Calculated properties

rock-salt LaSb (Fm-3m) by PBEsol -> volume 33.5 Å³ per atom; vs experiment: volume = 33.93 Å³/atom (diffraction)
orthorhombic ordered Si0.5Ge0.5 (Iba2) by HSE06 -> density of states within about 0.4 eV of the Fermi level 0.062 states/eV per atom, energy of mixing from Si and Ge in the Ia-3 structure 18.73 meV/atom
trigonal CaLaZn2As2 (P-3m1) by optB88-vdW -> formation energy -0.80 eV per atom
Nb2Cr3Mo (R-3m) by LDA -> density of states within about 0.4 eV of the Fermi level 1.157 states/eV per atom, energy of mixing from NbCr2 and NbMo2 in the Fd-3m structure 27.71 meV/atom
cubic SrHfO3 (Pm-3m), at 10 GPa by r2SCAN (remark: doubtful: two programs disagree under PBEsol) -> lowest optical phonon at the zone centre (negative if imaginary) 49.81 cm⁻¹
rhombohedral Ba3Ga4O9 (R-3m) by r2SCAN+rVV10 -> volume 12.6 Å³ per atom
GaBAsSb (I212121) by MS-PBEl -> volume 20.5 Å³ per atom
orthorhombic Na3Sr3Zn3Bi2As (Imm2) by PET-OMat-S (machine-learned potential) -> volume 28.8 Å³ per atom